Computed values

compound	space group	theory	mean atomic volume [Å3/atom]	experimental value
NbBa2N3	C2/c	r2SCAN	20.2	-
thortveitite-type cadmium diarsenate	C2/m	r²SCAN+rVV10	13.6	volume = 13.55 Å³/atom (293 K, diffraction)